Computed values

| crystal | space group | system | functional | remark | result | lab value |
|---|---|---|---|---|---|---|
| Sr2CdI6 | P-31m | at 4.5 GPa | LDA | - | calculated bandgap energy 1.82 eV | - |
| W2N | P6_3/mmc | under biaxial strain of +1.5% in the (10-10) plane | PBEsol | - | density of states within about 0.2 eV of the Fermi energy 0.590 states/eV per atom; strain energy 10.00 meV per atom; mean in-plane stress σ_∥ (positive = tensile) 8.687 GPa | - |
| Tl2Pb2S3 | C2/m | - | vdW-DF-cx | - | formation energy per atom -0.58 eV/atom | - |
| GdPd2In | Fm-3m | - | BEEF-vdW | - | density of states within about 0.2 eV of the Fermi energy 0.631 states/eV per atom; mean Fermi velocity ⟨v_F⟩ 5.797 10⁵ m/s; spin polarisation in the vicinity of the Fermi level -5.90 %; largest local spin magnetic moment μ_spin 6.789 μ_B | - |
| CuAl2 | P2/m | - | LDA | - | density of states within about 0.2 eV of the Fermi energy 0.287 states/eV per atom | - |
| HgZn3Te4 | Pmm2 | - | Stillinger-Weber (force field) | - | mean atomic volume 29.6 Å^3/atom | - |
| fluorite-type PtAl2 | Fm-3m | -1.2% uniaxial strain along [001] | HSE12s | - | density of states within about 0.2 eV of the Fermi energy 0.337 states/eV per atom; mean Fermi velocity ⟨v_F⟩ 11.67 10⁵ m/s; strain energy 1.161 meV per atom; tension-positive uniaxial stress -1.722 GPa | - |
| InGa3Al2P6 | P3m1 | - | HSE06 | - | calculated smallest valence-to-conduction band gap at the same k-point 1.843 eV | - |
| Lu2AsTe | R3m | - | PBEsol | - | ρ_0λ averaged over transport directions 22.64 10⁻¹⁶ Ω m²; basal-plane ρλ 16.86 10⁻¹⁶ Ω m²; c-axis resistivity scaling figure of merit (ρ_0λ) 71.99 10⁻¹⁶ Ω m²; Poisson's ratio (Voigt–Reuss–Hill average) 0.238; polycrystalline longitudinal sound velocity 3.914 km/s; polycrystalline transverse sound velocity 2.295 km/s | - |
| Ga5P4Sb | I-4m2 | - | vdW-DF3-opt2 | - | mean atomic volume 22.0 Å^3/atom | - |
| MgGaAlSe2STe | P1 | - | r2SCAN | - | calculated bandgap energy 2.49 eV | - |
| CuAu-I-type MnPd | - | +3% [001] uniaxial strain, lateral dimensions fixed | PBEsol | - | magnetic moment per atom 0.00 μ_B/atom | - |
| HgZn3S3Se | R3m | - | r2SCAN+D3(BJ) | - | harmonic mean of the directional hole effective masses 0.399 m_0 | - |
| CaZn2TeO6 | R3 | - | MACE-MPA-0+D3(BJ) (machine-learned potential) | - | mean atomic volume 12.0 Å^3/atom | - |
| Gd2MnCo2 | Immm | - | r2SCAN | - | magnetic moment per atom 1.97 μ_B/atom | - |
| CaHfN2 | I-42d | - | AM05 | - | harmonic mean of the directional hole effective masses 1.298 m_0 | - |
| Zr2In | P63/mmc | - | r2SCAN | - | c-axis resistivity scaling figure of merit (ρ_0λ) 7.027 10⁻¹⁶ Ω m² | - |
| RuNiAgAl2 | I4mm | under biaxial strain of +1.5% in the (001) plane | r2SCAN | - | strain energy 4.752 meV per atom; mean in-plane stress σ_∥ (positive = tensile) 3.726 GPa | - |
| CaB2HfO6 | R-3c | -2.4% biaxial strain in the (0001) plane | PBEsol | without LO-TO splitting | highest phonon wavenumber at q = 0 (without LO–TO splitting) 1264 cm⁻¹ | - |
| Sr3Ga2SnGe | Imm2 | - | r2SCAN | - | mean atomic volume 29.2 Å^3/atom | - |
| MoGeO2 | R-3m | -3% [11-20] uniaxial strain, lateral dimensions fixed | PBEsol | - | lowest optical phonon frequency at Γ (imaginary shown as negative) 74.82 cm⁻¹ | - |
| Ga2Al3O8 | C2/m | under biaxial strain of +2% in the (010) plane | SevenNet-0 (machine-learned potential) | without LO-TO splitting | highest phonon wavenumber at q = 0 (without LO–TO splitting) 689 cm⁻¹ | - |
| AuCuAl | Ama2 | - | r2SCAN | - | formation energy per atom -0.29 eV/atom | - |
| LiBeP | P63/mmc | - | PBEsol | - | mean atomic volume 11.3 Å^3/atom | LiBeP (P4/nmm): volume 13.15 Å³/atom (diffraction) |
| chalcopyrite-type CuPN2 | - | - | PBEsol | - | mean atomic volume 9.5 Å^3/atom | - |
| antiperovskite Sr3PbO | - | - | HSE06 | - | calculated bandgap energy 0.17 eV | - |
| ScInN2 | P3m1 | - | LAK | - | mean atomic volume 15.5 Å^3/atom | - |
| MgCuZn2O4 | Pmm2 | - | rVV10+SOC | - | largest local spin magnetic moment μ_spin 0.587 μ_B; maximum on-site orbital magnetic moment (absolute value) 0.093 μ_B | - |
| Hf2CuIn | P4/mmm | - | PET-OMat-S (machine-learned potential) | - | C44 54.29 GPa; Poisson's ratio (Voigt–Reuss–Hill average) 0.341; polycrystalline longitudinal sound velocity 3.718 km/s; polycrystalline transverse sound velocity 1.827 km/s; Debye characteristic temperature from elastic data 228.1 K | - |
| CdRh2 | Fd-3m | - | HSEsol | - | calculated bandgap energy 0.00 eV | - |
| Zr2SSe2Te | Cm | -1.5% axial strain in the [010] direction | HSE06+D3(BJ) | - | mean atomic volume 24.4 Å^3/atom | - |
| Pb4SSe2Te | P2/m | under biaxial strain of +1.6% in the (001) plane | HISS+SOC | - | mean atomic volume 29.4 Å^3/atom | - |